First-principles data

Calculations on Mg4KP3 (R-3m) with HSEsol yield a calculated Eg of 1.84 eV.
With r²SCAN+U, we obtain for CoCa4O5 (C2/m) a calculated lowest direct bandgap of 3.38 eV.
With r²SCAN+U, we obtain for TiFeO3 (P1) a D_calc of 4.76 g cm⁻³ and a decomposition energy (negative if stable) of 62 meV per atom. In the lab, TiFeO3 (ilmenite, R-3) shows a density of 4.786 g/cm³ (from unit cell).
Calculations on MnGeN2 (P-4m2) with r²SCAN+rVV10 yield an E_f of -0.45 eV atom⁻¹.
With r²SCAN, we obtain for ZnYCsSe3 (Cmcm) a modulus of rigidity of 17 GPa and a Young's modulus E of 41 GPa.
With PET-MAD, harmonic (on a structure that the potential relaxed and DFT didn't), we obtain for Ti2Be4Mg3N6 (I4/mmm) a lowest zone-center optical phonon frequency (MLIP, imaginary shown as negative) of -156 1/cm, a ML-potential frequency of the top Gamma-point phonon excluding the LO shift of 973 1/cm, a lowest phonon frequency at cell-doubling wavevectors from a machine-learning potential (negative if imaginary) of -158 1/cm, a largest imaginary phonon frequency from a machine-learning potential (given as negative, 0 if none) of -158 1/cm and a highest phonon frequency from a machine-learned interatomic potential of 1046 1/cm.
With r²SCAN+U, we obtain for NiRbF4 (P21/c) an atomic volume of 14.2 Å3/atom.
With PBE0, we obtain for HfMgF6 (Fm-3m) an atomic volume of 15.9 Å3/atom.
With r²SCAN+rVV10, we obtain for Zn2CaP2 (P-3m1) a modulus of rigidity of 51 GPa and a Young's modulus E of 126 GPa.
With PBE, we obtain for MgCu2-type SrAl2 (Fd-3m) an E_f of -0.26 eV atom⁻¹.
Calculations on LuTaO4 (P21) with PBE yield a D_calc of 10.09 g cm⁻³, a decomposition energy (negative if stable) of 72 meV per atom and an atomisation energy per atom of 7.28 eV atom⁻¹. Experiment gives LuTaO4 (phase not stated) a density of 9.75 g/cm³.
With r²SCAN, we obtain for Hf2CuGaSb2 (P-4m2) an atomic volume of 20.8 Å3/atom.
With HSE06, we obtain for AlHTe (I-4) a calculated Eg of 3.62 eV.
Calculations on FeSr4O5 (Pmmm) (double counting: following, kelvin: 1200) with PBEsol+DMFT at 1200 K, paramagnetic yield a gap in the paramagnetic DMFT spectral function of 1.3 eV, a largest long-lived local moment along one axis in paramagnetic DMFT of 3.8 Bohr magnetons and a largest DMFT instantaneous local moment m_inst along the spin quantisation axis of 3.83 Bohr magnetons.
Calculations on FeNa3O2 (Imm2) with r²SCAN yield a D_calc of 2.51 g cm⁻³ and an atomisation energy per atom of 3.45 eV atom⁻¹.
With PBE, we obtain for AlFe5VSi (P4/nmm) an E_f of -0.36 eV atom⁻¹.
With r²SCAN, we obtain for LaNiGa (P21/c) an E_f of -0.61 eV atom⁻¹.
With r²SCAN+U, we obtain for AlNiLi2O4 (P2/c) a largest atomic magnetic moment of 0.97 Bohr magnetons, a spontaneous magnetization of 0.00 T and an energy advantage of parallel spin alignment over the best alternative arrangement of -8 meV per magnetic atom.
With r²SCAN, we obtain for BePtNb (P-62m) a net magnetization of 0.00 Bohr magnetons per atom.
Calculations on HgCuRb2Br6 (P21/c) with r²SCAN+rVV10 yield a largest atomic magnetic moment of 0.46 Bohr magnetons, a spontaneous magnetization of 0.00 T and an energy advantage of parallel spin alignment over the best alternative arrangement of -5 meV per magnetic atom.
With r²SCAN+U, we obtain for LiNiSO4F (P-1) a transport spin polarization for the optimal current direction of 0.0 %, a max. AM spin splitting of 0.00 eV and a mean altermagnetic band splitting of 0.000 eV.
With HSE06, we obtain for CaCsCl3 (P63/mmc) a calculated Eg of 6.70 eV.
Calculations on Ir3ScB2 (P6/mmm) with r²SCAN yield a D_calc of 13.85 g cm⁻³, an atomisation energy per atom of 6.98 eV atom⁻¹ and a density of states at the Fermi level of 0.15 per eV per atom.
Calculations on LaGe2 (P-3m1) with PBEsol yield a net magnetization of 0.00 Bohr magnetons per atom.
With HSE06, we obtain for Ir4Se3Br6 (P1) a calculated lowest direct bandgap of 2.16 eV.
With r²SCAN+U, we obtain for NiSnB2O6 (R-3) a calculated lowest direct bandgap of 4.28 eV.
With r²SCAN, we obtain for LaSb2 (C2/m) a D_calc of 6.95 g cm⁻³, a decomposition energy (negative if stable) of 11 meV per atom, an atomisation energy per atom of 4.03 eV atom⁻¹ and a density of states at the Fermi level of 0.40 per eV per atom.
With HSE06, we obtain for Mn2BiNaO6 (R3) a calculated lowest direct bandgap of 2.69 eV.
With HSE06, we obtain for wurtzite ZnTe (P63mc) a calculated lowest direct bandgap of 2.26 eV. Experiment gives ZnTe (P63mc) a band gap of 2.3 eV (nanostructure, micro-photoluminescence of single nanowires at room temperature).
Calculations on ScFeLiS3 (P6322) with r²SCAN yield a net magnetization of 0.00 Bohr magnetons per atom.
With HSE06, we obtain for Ag3AsO4 (P-43n) an atomic volume of 14.8 Å3/atom. As measured, Ag3AsO4 (P-43n) has a volume of 14.31 Å³/atom (diffraction).
Calculations on CsSbS2 (Pbcn) with r²SCAN+rVV10 yield an atomic volume of 35.2 Å3/atom. In the lab, CsSbS2 (P21/c) shows a volume of 32.64 Å³/atom (diffraction).